DFT results

DFT (r2SCAN) predicts that Ag1 Au1 Ba1 Ge2 (I-4m2, #119) has an a-axis length of 4.626 angstrom, a c-axis lattice parameter of 10.65 angstrom, a ρ_calc of 8.556 g/cm^3 and an average nearest-neighbor distance ⟨dNN⟩ of 2.810 angstrom.

In the lab, SiO2 (P43212) shows a = 7.456, c = 8.604 Å (keatite, tetragonal). In the lab, SiO2 (hexagonal quartz-like) shows a density of 2.65 g/cm³. DFT-PBEsol gives keatite (SiO2) (P43212) an a-axis length of 7.535 angstrom, a c-axis lattice parameter of 9.094 angstrom, a ρ_calc of 2.319 g/cm^3, an average nearest-neighbor distance ⟨dNN⟩ of 1.615 angstrom, a shortest O nearest-neighbour distance of 1.612 angstrom and a distance from O to its farthest first-shell neighbor of 1.623 angstrom.

Experiment gives C5H3I2N (Fmm2) a = 6.804, b = 17.011, c = 6.196 Å (148 K, diffraction, on the paper's own axes). HSE06+D3 gives C5H3I2N (Fmm2, #42) ([100] axis strained uniaxially by -0.75%) an a-axis length of 6.947 angstrom, a lattice constant b of 17.28 angstrom, a c-axis lattice parameter of 6.223 angstrom, a ρ_calc of 2.943 g/cm^3, an average nearest-neighbor distance ⟨dNN⟩ of 1.332 angstrom and a shortest C nearest-neighbour distance of 1.080 angstrom.

DFT (r2SCAN) gives Hf1 Nb1 Sn1 Ti1 (P4mm, #99) an a-axis length of 3.515 angstrom, a c-axis lattice parameter of 6.317 angstrom, a ρ_calc of 9.320 g/cm^3, an average nearest-neighbor distance ⟨dNN⟩ of 2.904 angstrom, a shortest Sn nearest-neighbour distance of 2.944 angstrom and a distance from Sn to its farthest first-shell neighbor of 3.515 angstrom.

DFT (r2SCAN) gives Bi2 Sc2 Se1 Te1 (P4mm, #99) an a-axis length of 4.247 angstrom, a c-axis lattice parameter of 8.732 angstrom, a ρ_calc of 7.534 g/cm^3, an average nearest-neighbor distance ⟨dNN⟩ of 2.897 angstrom, a shortest Te nearest-neighbour distance of 2.878 angstrom and a distance from Te to its farthest first-shell neighbor of 3.077 angstrom.

DFT (r2SCAN) gives P6 Sc8 Zr1 (R-3, #148) (at a pressure of 1.5 GPa) an a-axis length of 6.441 angstrom, a c-axis lattice parameter of 25.36 angstrom, a ρ_calc of 3.481 g/cm^3 and an average nearest-neighbor distance ⟨dNN⟩ of 2.559 angstrom.

Measurements on Co7 Nb2 (C2/m) find a = 4.587, b = 8.151, c = 6.222 Å (synchrotron powder X-ray diffraction, on the paper's own axes). DFT-PBEsol predicts that Co7 Nb2 (C2/m, #12) (-1.6% isotropic strain within the (100) plane) has an a-axis length of 4.567 angstrom, a lattice constant b of 7.833 angstrom, a c-axis lattice parameter of 5.973 angstrom, a ρ_calc of 9.636 g/cm^3, an average nearest-neighbor distance ⟨dNN⟩ of 2.377 angstrom and a shortest Co nearest-neighbour distance of 2.267 angstrom.

DFT (r2SCAN) predicts that C5 Hf2 Nb2 W1 (R3m, #160) (R3m configuration, 20% heteroatomic pairs) has an a-axis length of 3.194 angstrom, a c-axis lattice parameter of 39.04 angstrom, a ρ_calc of 11.36 g/cm^3 and an average nearest-neighbor distance ⟨dNN⟩ of 2.244 angstrom.